DFT results

DFT (r2SCAN) predicts that the Sc-Al-Sn compound Sc₆AlSn (space group P4/mmm, tetragonal) has a resistivity at 300 K of 98.7 μΩ cm. DFT (r2SCAN) gives lutetium aluminum silicide (Lu₂AlSi₂) (space group Immm, orthorhombic) (cell parameters taken from Hf₂AlSi₂) a resistivity at 300 K of 14.0 μΩ cm. DFT (PBEsol) gives Y2ZnGa (space group P4/mmm) a resistivity at 300 K of 36.9 μΩ cm. DFT (r2SCAN) gives SrZn (space group R-3m) a resistivity at 300 K of 29.8 μΩ cm. DFT (r2SCAN) predicts that Nb2Ru6B (space group Fm-3m) has a resistivity at 300 K of 18.5 μΩ cm. DFT (PBEsol) gives V3Ta2NbC6 (space group P-3m1) a resistivity at 300 K of 34.1 μΩ cm. DFT (r2SCAN) predicts that the W-V-Ru compound WV₂Ru₅ (space group Fmm2, orthorhombic) has a resistivity at 300 K of 53.9 μΩ cm. DFT (PBEsol) gives the Ti-W compound TiW₃ (space group P2/m, monoclinic) a resistivity at 300 K of 11.2 μΩ cm. DFT (r2SCAN) gives the Hf-V-Mo compound HfV₂Mo₃ (space group Cmmm, orthorhombic) a resistivity at 300 K of 16.1 μΩ cm. DFT (PBEsol) gives TaGe2 (space group P6222) a resistivity at 300 K of 41.8 μΩ cm. In experiments on it, the resistivity is 70.5 μΩ cm (298 K). DFT (PBEsol) predicts that V4AgCuC2 (space group P-6m2) has a resistivity at 300 K of 29.6 μΩ cm. DFT (r2SCAN) gives the Mg-Sc-Zr compound MgSc₂Zr (space group P4mm, tetragonal) a resistivity at 300 K of 53.1 μΩ cm. DFT (r2SCAN) gives hafnium vanadium carbide (HfV₂C₂) (space group R3̄m, rhombohedral) a resistivity at 300 K of 21.4 μΩ cm. DFT (r2SCAN) gives LaNi2P2 (space group I4/mmm) (at 7.5 GPa) a resistivity at 300 K of 22.3 μΩ cm. Experiment gives LaNi2P2 (I4/mmm) at ambient pressure a resistivity of 152 μΩ cm (polycrystal, 300 K, four-probe ac). DFT (r2SCAN) predicts that Pt3Cu (space group I4/mmm) has a resistivity at 300 K of 23.9 μΩ cm. DFT (r2SCAN) predicts that Mg2ZrRh4Ge (space group P4/mmm) has a resistivity at 300 K of 14.8 μΩ cm. DFT (r2SCAN) gives La2PdCuAl4 (space group Amm2) a resistivity at 300 K of 32.0 μΩ cm. DFT (r2SCAN) gives HfZrN2 (space group Pmma) a resistivity at 300 K of 18.6 μΩ cm. DFT (PBEsol) predicts that TaWGeSi₃ (space group P4mm, tetragonal) has a resistivity at 300 K of 14.8 μΩ cm. DFT (r2SCAN) gives the Pt-Au-Cu compound Pt₂AuCu₅ (space group I4/mmm, tetragonal) a resistivity at 300 K of 3.2 μΩ cm. DFT (r2SCAN) predicts that Ti₂W₂CN₃ (space group Pmm2, orthorhombic) has a resistivity at 300 K of 87.1 μΩ cm. DFT (PBEsol) gives the Cu-Zn-Ga compound CuZn₂Ga (space group Pmm2, orthorhombic) a resistivity at 300 K of 8.2 μΩ cm. DFT (r2SCAN) gives cobalt iridium silicide (CoIr₂Si₆) (space group P3̄m1, trigonal) a resistivity at 300 K of 24.3 μΩ cm. DFT (PBEsol) predicts that the Y-Sc-Cu compound YScCu (space group I4mm, tetragonal) (remark: doubtful) has a resistivity at 300 K of 124.7 μΩ cm.